Mg2Pt9Ag [P4/mmm], Li substituting for Mg, 1 in 4 by PBEsol => ΔE_sub 0.83 eV
LaScO3 [P-6m2], (11-20) surface, 8.9 Å film by PBEsol => calculated minimum vertical band gap 1.144 eV [experimental value: bulk LaScO3 (Pnma): band gap = 6.0 eV (onset of optical conductivity)]
B2NP [Pmc21], S substituting for P, 1 in 16 by rev-vdW-DF2 (remark: doubtful: it includes the strain energy of another functional's geometry) => ΔE_sub 1.42 eV
InClBr2 [P1, No. 1], tellurium substituting for chlorine (site 2 of 2), 1-in-8 replacement by B1WC (remark: doubtful) => calculated widest gap in the density of states around E_F 1.714 eV
Fe5Al2 [R-3m, No. 166] by PET-OMat-S (machine-learned potential) => compression modulus 140 GPa
CoPt6Sn [P4/mmm] by r2SCAN => DOS near E_F (about ±0.4 eV) 0.674 states/eV per atom, maximum atom-resolved spin moment 2.422 μ_B
Mg3Cd4S6Se [Cm, No. 8], indium substituting for cadmium (site 1 of 4), 1-in-8 replacement by mBEEF (remark: doubtful: it includes the strain energy of another functional's geometry) => ΔE_sub 1.27 eV
Al3P2As [Cmc2_1, No. 36], tin substituting for aluminum (site 2 of 3), 1-in-36 replacement by HSE06 => ΔE_sub 2.49 eV